DFT results

Ti6C5 (C2/m), (110) surface, 8.7 Å film; HSE06; DOS within ~0.2 eV of E$_{F}$ 0.332 states/eV per atom
BaScAu (P4/nmm), (100) surface, 14.5 Å film; r2SCAN; DOS within ~0.2 eV of E$_{F}$ 1.350 states/eV per atom
HfNbMn$_{2}$ intermetallic (P4/mmm); LDA; DOS within ~0.2 eV of E$_{F}$ 0.874 states/eV per atom; Fermi-surface average of v$_{F}$ 3.525 10⁵ m/s; maximum site-projected spin moment 0.001 μ_B
beta-FeB (Pnma); BLYP; DOS within ~0.2 eV of E$_{F}$ 0.807 states/eV per atom; spin polarization P close to the Fermi level -76.90 %; maximum site-projected spin moment 1.174 μ_B [observed: ordered moment = 1.1 μB (for Fe, 4 K, magnetisation)]
barium iridium arsenide BaIr$_{2}$As$_{2}$ (I4/mmm), (101) face, film thickness 15.4 Å; HSEsol; DOS within ~0.2 eV of E$_{F}$ 0.282 states/eV per atom
hafnium zirconium molybdenum nitride Hf$_{2}$ZrMo$_{3}$N$_{6}$ (P$\bar{6}$2m), (10$\bar{1}$0) face, film thickness 4.4 Å; PBEsol; DOS within ~0.2 eV of E$_{F}$ 0.657 states/eV per atom
Ti$_{2}$TaMn$_{3}$ intermetallic (P4/mmm); PBEsol; DOS within ~0.2 eV of E$_{F}$ 0.864 states/eV per atom; G$_{VRH}$ 84.51 GPa; modulus of elasticity (Hill average) 224.2 GPa; elastic constant C$_{11}$ 396.4 GPa; elastic constant C$_{12}$ 128.8 GPa; elastic constant C$_{13}$ 124.8 GPa
Sc4RuCo (I422); r2SCAN+rVV10; DOS within ~0.2 eV of E$_{F}$ 0.916 states/eV per atom
Pu2Rh2In (P4/mbm), (100) surface, 11.1 Å film; PBEsol; DOS within ~0.2 eV of E$_{F}$ 2.991 states/eV per atom; spin polarization P close to the Fermi level 79.77 %; maximum site-projected spin moment 4.859 μ_B
Cr$_{4}$Ru intermetallic (I4/m); HSE12s; DOS within ~0.2 eV of E$_{F}$ 0.763 states/eV per atom
MgLaCu$_{2}$Ga$_{2}$ intermetallic (P$\bar{3}$m1), (11$\bar{2}$0) face, film thickness 8.5 Å; BLYP; DOS within ~0.2 eV of E$_{F}$ 0.770 states/eV per atom
Co$_{4}$PdNi intermetallic (P3m1), (11$\bar{2}$0) face, film thickness 6.3 Å; r2SCAN; DOS within ~0.2 eV of E$_{F}$ 0.808 states/eV per atom; spin polarization P close to the Fermi level -66.55 %; maximum site-projected spin moment 2.175 μ_B
D03 Fe$_{3}$Ge(110) surface, film thickness 4.0 Å; r2SCAN; DOS within ~0.2 eV of E$_{F}$ 0.875 states/eV per atom; spin polarization P close to the Fermi level -55.61 %; maximum site-projected spin moment 3.002 μ_B
AgCu intermetallic (Cmmm), (001) face, film thickness 6.9 Å; LDA (remark: doubtful: the k-mesh, or the interpolation on it, may be too coarse); DOS within ~0.2 eV of E$_{F}$ 0.246 states/eV per atom
ScCu$_{3}$Ga$_{2}$ intermetallic (P6$_{3}$/mmc), (10$\bar{1}$0) face, film thickness 3.6 Å; LDA (remark: doubtful); DOS within ~0.2 eV of E$_{F}$ 0.724 states/eV per atom
L12 MnPd$_{3}$(111) surface (Pm$\bar{3}$m), film thickness 4.4 Å; HSE06 (remark: doubtful); DOS within ~0.2 eV of E$_{F}$ 0.436 states/eV per atom; spin polarization P close to the Fermi level -67.54 %